Computed values

trigonal CHf<sub>2</sub>N<sub>2</sub>Ti in P3m1, +1% biaxial strain parallel to (11-20) by DFT-PBE → N(E) within ~0.2 eV of E<sub>F</sub> 0.311 states/eV per atom, elastic strain energy 3.449 meV atom⁻¹, mean in-plane stress σ<sub>∥</sub> (positive = tensile) 5.047 GPa
monoclinic In<sub>3</sub>Na<sub>5</sub>O<sub>4</sub> in C2/m by vdW-DF-cx → N(E) within ~0.4 eV of E<sub>F</sub> 0.156 states/eV per atom
CaF2 in Fm-3m by revPBE (remark: without LO-TO splitting) → top zone-centre optical mode 292 cm⁻¹; vs experiment: highest zone-centre phonon = 323 cm⁻¹ (fluorite, single crystal, 300 K, Raman spectroscopy)
Li5NCl2 in R-3m by DFT-r2SCAN → static ε<sub>r</sub> 9.7
Bi2Sb2Te3Se3, sheet, -1.6% biaxial strain in its plane by r²SCAN+D3(BJ) → conduction band minimum below the vacuum level 4.65 eV
monoclinic N<sub>4</sub>PSc<sub>4</sub>Ti in Cm, -1.5% biaxial strain parallel to (100) by DFT-PBEsol → N(E) within ~0.2 eV of E<sub>F</sub> 0.206 states/eV per atom, elastic strain energy 6.891 meV atom⁻¹, mean in-plane stress σ<sub>∥</sub> (positive = tensile) -5.951 GPa
ScVPSb in P63mc by revPBE (remark: doubtful) → N(E) within ~0.2 eV of E<sub>F</sub> 0.331 states/eV per atom
Ga2AlN3 in P63mc, -3% biaxial strain in the (10-10) plane by DFT-PBEsol → cell volume per atom 10.6 Å^3/atom
SbGaSe2Te in Cm, +1.2% uniaxial strain along [001] by PBE+D3(BJ) → longest center-to-vertex distance in the Ga coordination polyhedron 2.821 angstrom, ⟨ε<sub>⊥</sub>⟩ -0.454 %
hexagonal BBaF<sub>2</sub>GaO<sub>3</sub> in P-62c by DFT-r2SCAN → calculated band-gap energy 6.02 eV
cubic Cu<sub>3</sub>In in Pm-3m by DFT-PBEsol → N(E) within ~0.2 eV of E<sub>F</sub> 0.285 states/eV per atom, Fermi-surface average of v<sub>F</sub> 11.72 10⁵ m/s, Voigt–Reuss–Hill shear modulus 42.43 GPa, isotropic Young's modulus in the Voigt–Reuss–Hill (VRH) scheme 115.0 GPa, elastic stiffness constant C<sub>11</sub> 159.0 GPa, elastic stiffness constant C<sub>12</sub> 118.6 GPa
BaPbH6 in R-3m, at 16 GPa by WC (remark: doubtful) → N(E) within ~0.2 eV of E<sub>F</sub> 0.013 states/eV per atom
trigonal GaInN<sub>2</sub> in P3m1, +0.75% biaxial strain parallel to (0001) by DFT (LDA) → elastic strain energy 1.321 meV atom⁻¹, mean in-plane stress σ<sub>∥</sub> (positive = tensile) 2.327 GPa
orthorhombic HgMg<sub>3</sub>STe<sub>3</sub> in Pmm2 by LAK → reciprocal of the direction-averaged inverse hole effective mass 0.462 mₑ
Mg3Zn5O8 in Pm, +1% biaxial strain in the (001) plane by DFT-PBE → longest center-to-vertex distance in the Mg coordination polyhedron 2.016 angstrom, (001) out-of-plane strain -1.381 %
rhombohedral LuO<sub>3</sub>Y in R3c, +1.5% uniaxial deformation along [11-20] by DFT-PBE (remark: doubtful: it includes the strain energy of another functional's geometry) → elastic strain energy 0.324 meV atom⁻¹
InGaSbAs in Cm by revPBE+D3(BJ) → cell volume per atom 28.3 Å^3/atom
orthorhombic Cd<sub>3</sub>SeTe<sub>2</sub> in Imm2, at 8 GPa by DFT-PBEsol → longest center-to-vertex distance in the Se coordination polyhedron 2.540 angstrom, relative volume change -12.16 %
tin dioxide, 2D sheet, +2% in-plane uniaxial strain perpendicular to the shortest lattice vector, other dimensions fixed by DFT-PBE → elastic strain energy 4.423 meV atom⁻¹, uniaxial stress as force per unit width (positive for tension) 2.477 N/m
hexagonal sodium scandium tetrafluoride in P-6, -1% biaxial strain parallel to (11-20) by DFT-r2SCAN (remark: doubtful) → m<sub>e</sub>* 6.88 mₑ
cubic LiMn<sub>2</sub>S<sub>4</sub> in Fd-3m, -0.75% uniaxial deformation along [110] by DFT-PBE → highest spin magnetic moment among all atomic sites 2.451 μB, elastic strain energy 0.211 meV atom⁻¹, uniaxial stress (tension positive) -0.541 GPa
hcp thallium by PW91 → N(E) within ~0.2 eV of E<sub>F</sub> 0.441 states/eV per atom, Fermi-surface average of v<sub>F</sub> 10.72 10⁵ m/s
trigonal NbTa<sub>2</sub> in P-3m1 by PET-OMat-S (machine-learned potential) → lowest q = 0 optical phonon frequency ν<sub>opt</sub> (minus sign if imaginary) 84.72 cm⁻¹
rhombohedral Al<sub>2</sub>PSb in R3m by DFT-r2SCAN (remark: doubtful) → m<sub>e</sub>* 0.35 mₑ
orthorhombic Ge<sub>3</sub>NiSi<sub>3</sub>Ti<sub>5</sub> in Imm2 by DFT-PBEsol → N(E) within ~0.4 eV of E<sub>F</sub> 0.707 states/eV per atom
tetragonal PZT 50/50 in I4mm, +2% biaxial strain parallel to (100) by PET-OMAD-S (machine-learned potential) → elastic strain energy 6.293 meV atom⁻¹, mean in-plane stress σ<sub>∥</sub> (positive = tensile) 3.622 GPa
tetragonal Al<sub>4</sub>As<sub>2</sub>PSb in I-4, +2.4% biaxial strain parallel to (001) by DFT-PBEsol → (001) out-of-plane strain -2.541 %
GaYN2 in Cm by GW (G0W0@PBE) → calculated E<sub>g</sub>^dir 2.695 eV
trigonal FeNi<sub>5</sub> in P-3m1 by PET-OMat-S (machine-learned potential) → enthalpy of formation -0.01 eV atom⁻¹
vanadium disulfide, 2D sheet, in-plane ε<sub>xx</sub> = ε<sub>yy</sub> = -1.2% by DFT-HSE06 (remark: doubtful: this k-mesh is coarse for a metal) → electron work function 5.27 eV
AuBiH4 in Cmmm, at 6 GPa by PBE+D3(BJ) → cell volume per atom 11.3 Å^3/atom
monoclinic Ga<sub>3</sub>InO<sub>6</sub> in Cm, +2.4% biaxial strain parallel to (100) by CHGNet 0.3.0 (machine-learned potential) → cell volume per atom 12.0 Å^3/atom